DFT results

Crystal & Symmetry & Case & lab value & Functional & Remark & Result \\
\hline
Li$_{2}$ReCl$_{6}$ & P$\bar{3}$1m & - & - & r2SCAN+rVV10 & not the ground state & formation enthalpy -1.48 eV/atom \\
Cu$_{4}$HF$_{3}$ & Pm$\bar{3}$m & - & - & HSE & - & D$_{calc}$ 5.814 g/cc; ⟨d$_{NN}$⟩ 2.234 angstrom; lattice parameter a 4.468 angstrom; mean distance between the copper site and the 6 closest atoms 2.234 angstrom \\
CaMg$_{5}$Se$_{6}$ & C2/m & +0.8% biaxial strain in the (100) plane & - & r2SCAN-L & - & calculated E$_{gap}$ 2.55 eV \\
SiSb$_{4}$Se$_{7}$ & P$\bar{3}$m1 & - & - & rVV10 & - & formation enthalpy -0.20 eV/atom \\
β-Ga2Se3 & Cc & +1% uniaxial strain along [001] & - & GGA-PBEsol & - & effective mass of electrons 0.12 m₀ \\
C$_{28}$H$_{22}$O$_{2}$S$_{4}$ & P2$_{1}$/c & at 0.5 GPa & - & HSE06+D3(BJ) & doubtful: the cell isn't fully relaxed; without LO-TO splitting & highest Γ-point phonon frequency 3272 cm-1 \\
Au$_{3}$PSSe$_{3}$ & Cm & - & - & r²SCAN & - & formation enthalpy 0.00 eV/atom \\
UNiSn5 & P4/mmm & - & - & PET-OMat-S (machine-learned potential) & - & K$_{0}$ 65 GPa \\
Zr$_{2}$Pt$_{6}$B & Fm$\bar{3}$m & - & - & TPSS & - & calculated E$_{gap}$ 0.00 eV \\
HgInGa$_{4}$Se$_{8}$ & P$\bar{4}$2m & - & - & PET-OMAD-S (machine-learned potential) & without LO-TO splitting & highest Γ-point phonon frequency 259 cm-1 \\
NiC$_{2}$N$_{2}$SeS & Cm & spins up-up-down & - & rev-vdW-DF2 & - & total magnetic moment per atom 0.10 Bohr magnetons per atom \\
C$_{4}$H$_{2}$N$_{2}$O$_{4}$ & P2$_{1}$/c & at 4.5 GPa & - & HSE & - & calculated E$_{gap}$ 3.54 eV \\
HgGaSbSe & R3m & - & - & SevenNet-l3i5 (machine-learned potential) & - & atomic volume 30.3 Å3/atom \\
Ga4STe5 & C2/m & - & - & HSE & doubtful: this method may have relaxed the cell to another structure than the given one & electronic DOS in a window of about ±0.2 eV centered on the Fermi energy 0.270 states/eV per atom \\
Cr$_{3}$Nb$_{7}$ & C2/m & - & - & HSE & - & atomic volume 15.9 Å3/atom \\
ZnIn$_{2}$Se$_{4}$ (zinc indium selenide) & P$\bar{4}$2m & - & ZnIn2Se4 (phase not stated): band gap 1.82 eV (single crystal, photoelectric measurements) & B3LYP & - & calculated E$_{gap}$ 1.92 eV \\
NaPdSb & P63/mmc & - & - & MS1 & doubtful & electronic DOS in a window of about ±0.2 eV centered on the Fermi energy 0.490 states/eV per atom \\
TaMoNiAl$_{9}$ & R3 & at 20 GPa & - & r²SCAN & - & volumetric change -11.11 % \\
Cs$_{2}$KHTe$_{2}$O$_{8}$ & C2/m & - & - & r2SCAN+D3(BJ)-ATM & - & lowest optical-branch frequency at the BZ center (negative for an imaginary mode) -612.9 cm-1; mean electronic dielectric constant ε$_{∞}$ 2.660; isotropically averaged refractive index n(λ → ∞) 1.631 \\
Cu$_{8}$Si & I4/mmm & - & - & r²SCAN & - & atomic volume 11.6 Å3/atom \\
Hf$_{4}$Co$_{2}$Cu & R$\bar{3}$m & -2.4% uniaxial strain along [0001] & - & r²SCAN & - & mean transverse strain ε$_{trans}$ 0.834 % \\
FeCoPtNi & Pmmm & +1.5% uniaxial strain along [010] & unstrained Fe0.25Co0.25Ni0.25Pt0.25 (alloy, Fm-3m): saturation moment per atom 1.456 μB (50 K, isothermal magnetization curve) & vdW-DF & - & total magnetic moment per atom 1.38 Bohr magnetons per atom \\
WNi$_{4}$Ag$_{3}$ & I4/mmm & - & - & r2SCAN+rVV10 & - & formation enthalpy 0.31 eV/atom \\
ZrNi$_{2}$Ge & P6$_{3}$/mmc & - & - & r2SCAN+rVV10 & - & electronic DOS in a window of about ±0.2 eV centered on the Fermi energy 0.704 states/eV per atom \\
NaTlZn2P2 & P-3m1 & - & - & GGA-PBEsol & - & calculated E$_{gap}$ 0.46 eV \\
CO2 & C2/m & - & - & r2SCAN+rVV10 & doubtful & effective mass of electrons 1.28 m₀ \\
Bi$_{2}$O$_{2}$S (bismuth oxysulfide) & Pnnm & at 4.5 GPa & - & HSE & - & calculated E$_{gap}$ 1.55 eV \\
Ga7P2As4Sb & R3m & - & - & HSE12s & - & calculated E$_{gap}$ 0.58 eV \\
FeB$_{4}$ (iron tetraboride) & Pnnm & +3% biaxial strain in the (001) plane, other dimensions held & unstrained FeB4 (Pnnm): band gap 0 eV (a metal, no gap) & r²SCAN & - & calculated E$_{gap}$ 0.00 eV \\
3R-niobium disulfide & - & - & - & HSE06+D3(BJ) & - & electronic DOS in a window of about ±0.2 eV centered on the Fermi energy 0.691 states/eV per atom; Fermi-surface average of v$_{F}$ 3.035 10⁵ m/s; VRH shear modulus G 40.55 GPa; VRH Young's modulus 100.6 GPa; elastic stiffness constant C$_{11}$ 213.5 GPa; elastic stiffness constant C$_{12}$ 69.41 GPa \\
BeAs$_{2}$ & C2/c & at 4 GPa & - & GGA-PBEsol & - & atomic volume 17.9 Å3/atom \\
hexagonal zinc telluride & P6$_{3}$mc & - & - & LDA & - & lowest optical-branch frequency at the BZ center (negative for an imaginary mode) 33.40 cm-1 \\